DFT results

Q: What does TM give for Sr2RhCoSi2 [P-4m2] (+3.6% biaxial strain in the (001) plane)?
A: The DOS within ~0.2 eV of EF is 0.685 states/eV per atom.

Q: What does vdW-DF2 give for LaCoSi2 [Cmcm] (on the lattice of LaRhSi2)?
A: The calculated electronic band gap is 0.00 eV.

Q: What does PBEsol give for YBiO2Te [P21/m] (on the lattice of LaBiO2Te)?
A: The median optical excitation energy is 3.697 eV.

Q: What does r2SCAN+rVV10 give for FeSn2 [I4/mcm] (-2.4% biaxial strain in the (001) plane)?
A: The DOS within ~0.2 eV of EF is 0.429 states/eV per atom, the spin polarization around the Fermi energy is -10.34 % and the maximum local spin moment is 2.207 μB.
Measurements on unstrained FeSn2 (tetragonal, I4/mcm) find an ordered moment of 1.6 μB (for Fe, neutron diffraction).

Task: estimate the GFN1-xTB (tight binding) result for Ti8Sn [I4/mmm].
Answer: mean atomic volume 18.1 Å³ per atom

Q: What does rev-vdW-DF2 give for GaB3N2As2 [Pmm2]?
A: The mean atomic volume is 14.6 Å³ per atom.

Task: estimate the MACE-MPA-0 (machine-learned potential) result for Sr2ScIn3O8 [R-3m].
Answer: E_f -2.43 eV per atom

Q: What does PBEsol give for TiNbCo5Ni [Pmm2]?
A: The mean atomic volume is 11.4 Å³ per atom.

Q: What does WC give for HfTi5Ga4 [P4/m] (on the lattice of HfTi5Si4)?
A: The DOS within ~0.2 eV of EF is 1.236 states/eV per atom.

Q: What does PET-MAD-S 1.6 (machine-learned potential) give for HfTiO4 [P-421m] (-0.8% biaxial strain in the (001) plane)?
A: The elastic strain energy is 1.699 meV per atom and the average of the two in-plane principal stresses (tension taken as positive) is -3.006 GPa.

Q: What does mBJ give for YGeTaO6 [P312] (-3% biaxial strain in the (0001) plane)?
A: The photon energy at which the absorption coefficient reaches 10 μm⁻¹ is 5.835 eV, the reflectance at 589 nm is 9.809 %, the real part of the complex refractive index at 589 nm is 1.912, the extinction coefficient κ (λ = 589 nm) is 0.000, the real part of the complex refractive index at 193 nm is 2.517 and the extinction coefficient κ (λ = 193 nm) is 0.942.

Task: estimate the HSE06 result for Cu2HgSiS4 [I-42m] (at 2 GPa).
Answer: calculated electronic band gap 1.75 eV

Task: estimate the HSE06 result for UCuP2 [I4/mmm] (remark: doubtful: it includes the strain energy of another functional's geometry).
Answer: E_f -0.91 eV per atom

Task: estimate the rev-vdW-DF2 result for TaS2 [R-3m] (-1% uniaxial strain along [0001]).
Answer: mean atomic volume 19.2 Å³ per atom
Measurements on unstrained TaS2 (Fmm2) find a volume of 35.06 Å³/atom (diffraction).

Q: What does HSE06 give for NbAg3 [P4/nmm] (-0.5% uniaxial strain along [001])?
A: The calculated electronic band gap is 0.00 eV.

Q: What does r2SCAN give for Mg2Pb3GeSn2Se8 [C2/m]?
A: The E_f is -0.67 eV per atom.

Task: estimate the SCAN0 result for AlBrI2 [P-1] (at 2 GPa).
Answer: calculated electronic band gap 4.69 eV

Q: What does r2SCAN give for Pb4GeS5 [I4] (-2.4% biaxial strain in the (001) plane)?
A: The median optical excitation energy is 3.200 eV, the elastic strain energy is 14.33 meV per atom and the average of the two in-plane principal stresses (tension taken as positive) is -3.775 GPa.

Task: estimate the HSE06 result for Nb2VMo [P4/mmm].
Answer: calculated electronic band gap 0.00 eV

Q: What does r2SCAN+D3(BJ) give for In2Ga2STe3 [P3m1]?
A: The directionally averaged hole effective mass (harmonic mean) is 0.221 m0.

Q: What does PET-OMat-S (machine-learned potential) give for Ti2RhAl5 [C2/m]?
A: The mean atomic volume is 15.7 Å³ per atom.

Task: estimate the LAK result for Rh6IrPt [P4/mmm] (remark: doubtful: it includes the strain energy of another functional's geometry).
Answer: E_f -0.01 eV per atom

Q: What does mBEEF give for AgAlSe2 [Amm2]?
A: The DOS within ~0.4 eV of EF is 0.131 states/eV per atom.

Task: estimate the r2SCAN result for Ru2Co2Ni [I4mm] (remark: doubtful).
Answer: bulk elastic modulus 217 GPa